B2 Mo2 Os1 (No. 127); r2SCAN meta-GGA; volume: 11.1 Å³/atom
Fe3Sn (Pm-3m); r2SCAN meta-GGA; volume: 14.0 Å³/atom [experiment: Fe3Sn (P63/mmc): volume 13.98 Å³/atom (diffraction)]
K2 Pd3 S4 (No. 70); r2SCAN+rVV10; volume: 22.7 Å³/atom
Hg1 Mg1 Te2 (No. 122); r2SCAN meta-GGA; volume: 34.6 Å³/atom
orthorhombic CaVO3 (Pnma); HSE06 hybrid DFT; volume: 10.7 Å³/atom
BiSc16In15O48 (R3); r2SCANh; volume: 12.2 Å³/atom
scheelite-type TbVO₄; r2SCAN meta-GGA; volume: 11.9 Å³/atom [experiment: TbVO4 (I41/amd): volume 13.58 Å³/atom (diffraction)]
S2 Sc1 Tl1 (No. 166); r2SCAN meta-GGA; volume: 23.3 Å³/atom
Cd1 P2 (No. 33); r2SCAN meta-GGA; volume: 23.4 Å³/atom [experiment: volume 23.07 Å³/atom (diffraction)]
O12 Te1 W3 (No. 1); r2SCAN+rVV10; volume: 12.2 Å³/atom
P1 Pd1 S1 (No. 60); r2SCAN+rVV10; volume: 18.1 Å³/atom
O1 Sc6 Sn2 (No. 164); r2SCAN meta-GGA; volume: 19.9 Å³/atom
BiTh2N2 (I4/mmm); r2SCAN meta-GGA; volume: 23.5 Å³/atom [experiment: volume 22.62 Å³/atom (diffraction)]
domeykite (Cu₃As); GGA-PBEsol; volume: 13.4 Å³/atom [experiment: volume 13.91 Å³/atom (diffraction)]
Mg2 S1 Se1 (No. 166); HSEsol; volume: 18.6 Å³/atom
B2 Hf3 In1 (No. 194); r2SCAN meta-GGA; volume: 17.3 Å³/atom
rhombohedral BaTiO₃ (No. 160); HSEsol; volume: 12.5 Å³/atom [experiment: volume 12.84 Å³/atom (diffraction)]
V6GeSi (Pm-3), no spin; r2SCAN meta-GGA; volume: 13.0 Å³/atom
Ge1 O5 Sr3 (No. 140); r2SCAN meta-GGA; volume: 14.8 Å³/atom
Cr11 Si24 W1 (No. 22); r2SCANh; volume: 11.6 Å³/atom
Nb1 Pb15 Te24 (No. 1); r2SCAN+rVV10; volume: 33.6 Å³/atom
Ga1 S2 (No. 12); r2SCAN+rVV10; volume: 19.4 Å³/atom
As2 O7 Sr2 (No. 12); r2SCAN meta-GGA; volume: 16.2 Å³/atom
Gd3 In2 Ni6 (No. 229); r2SCAN meta-GGA; volume: 17.4 Å³/atom